At the DFT (r2SCAN) level, Cs₃FeCl₂F₄ (P4/mmm) shows a formation energy of -2.60 eV per atom. According to r2SCAN+rVV10, ordered Cs₀.₂Rb₀.₈Cl (Pmmn) has a formation energy of -2.24 eV per atom. At the DFT-PBE level, Mn₂Ge₂P (P-4c2) shows a formation energy of -0.17 eV per atom. At the r2SCAN+rVV10 level, potassium iodide (KI) (P6₃/mmc) shows a formation energy of -1.60 eV per atom. In the lab, KI (Fm-3m) shows a formation enthalpy of -327.7 kJ/mol (298 K, thermochemical tables). According to DFT-PBE, YbLuAu₂ intermetallic (Fm-3m) has a formation energy of -0.83 eV per atom. According to DFT (r2SCAN), niobium iron germanide (NbFeGe) (Pnma) has a formation energy of -0.36 eV per atom. At the DFT (r2SCAN) level, lutetium silver oxide (Lu₄Ag₄O₉) (Pm) shows a formation energy of -2.28 eV per atom. At the DFT (r2SCAN) level, PaAl2 (Fd-3m) shows a formation energy of -0.33 eV per atom. According to DFT (r2SCAN), Eu4Se3F4 (Amm2) has a formation energy of -3.09 eV per atom. At the DFT (r2SCAN) level, strontium manganese bismuth oxide (Sr₅MnBi₃O) (P4/nmm) shows a formation energy of -1.32 eV per atom. According to DFT-PBE, CaMgTe2 (Pna21) has a formation energy of -1.16 eV per atom. At the DFT-PBE level, Ca₂In intermetallic (Pnma) shows a formation energy of -0.38 eV per atom. According to hybrid DFT (HSE06), lithium barium silver sulfide (LiBaAgS₂) (I-4m2) has a formation energy of -1.38 eV per atom. According to DFT (r2SCAN), strontium manganese palladium silicide (Sr₂MnPdSi) (Cmcm) has a formation energy of -0.52 eV per atom. At the DFT-PBE level, strontium ruthenium silicide (SrRuSi₃) (I4mm) shows a formation energy of -0.44 eV per atom. According to DFT (r2SCAN), europium rhodium silicide (Eu₂RhSi₃) (Pmm2) has a formation energy of -0.75 eV per atom.